Calculated properties

Mo8Ni (space group I4/mmm) / BLYP / calculated bandgap: 0.00 eV
Ba4Zr3O10 (space group I4/mmm), at 12 gigapascals / r²SCANh / calculated direct band gap: 4.757 eV
AgCuPS4 (space group I-4), biaxially strained by +0.75% in the (001) plane / r2SCAN (remark: doubtful: the average over energy may be far from the value at the Fermi level itself, and can even change the other way) / N(E) within ~0.2 eV of E_F: 0.624 states/eV per atom
GeBiSbTe4 (space group Cm), biaxially strained by -3.6% in the (100) plane / HSE06 / calculated bandgap: 0.17 eV [experiment: unstrained GeBiSbTe4 (trigonal, R-3m): band gap = 0.2 eV]
LuBiO4 (space group I4_1/amd) / MS-PBEl / calculated direct band gap: 0.904 eV
CaCoZn3 (space group Pm-3m) / SevenNet-l3i5 (machine-learned potential) / VRH shear modulus G: 18.41 GPa / Hill-averaged Young's modulus: 50.48 GPa / c11: 158.3 GPa / c12: 18.37 GPa / c44: 4.01 GPa / Poisson's ratio (Hill): 0.371
Cu4AuSn (space group C2) / PBEsol / N(E) within ~0.2 eV of E_F: 0.263 states/eV per atom
Ti6GaN (space group R-3) / HSEsol / calculated bandgap: 0.00 eV
Ba3Fe2CuO8 (space group Pmmm), cell parameters taken from Sr3Fe2CuO8 / r2SCAN / total magnetic moment per atom: 0.58 μ_B/atom
Li6PO5F (space group F-43m) / HSE06 / lowest photon energy hν with α ≥ 10 μm⁻¹: 8.066 eV / spectral reflectance at 589 nm: 3.768 % / refractive index at 589 nm: 1.482 / 589 nm extinction coefficient: 0.000 / refractive index at 193 nm: 1.619 / 193 nm extinction coefficient: 0.000
InBi2S4 (space group Pbam) / AM05 / N(E) within ~0.4 eV of E_F: 0.396 states/eV per atom
Nb4CrB6 (space group Cmmm) / PET-OMat-S (machine-learned potential) / bulk elastic modulus: 265 GPa
VPt2S6 (space group R-3), spins alternating (10-11) planes / HSE06 (remark: doubtful: the cells may differ in a second way, such as a distortion that only some of them made, so their differences needn't come from the stated change) / calculated bandgap: 0.70 eV
rock-salt yttrium nitride (space group Fm-3m), biaxially strained by -1.6% in the (110) plane / MACE-MPA-0+D3(BJ) (machine-learned potential) / atomic volume: 14.2 A^3/atom [experiment: unstrained YN (Fm-3m): volume = 14.50 Å³/atom (diffraction)]
FeSiAl (space group I4mm) / PBEsol / total magnetic moment per atom: 0.30 μ_B/atom
Y4AuZn (space group P4/mmm) / MACE-MPA-0 (machine-learned potential) / atomic volume: 26.9 A^3/atom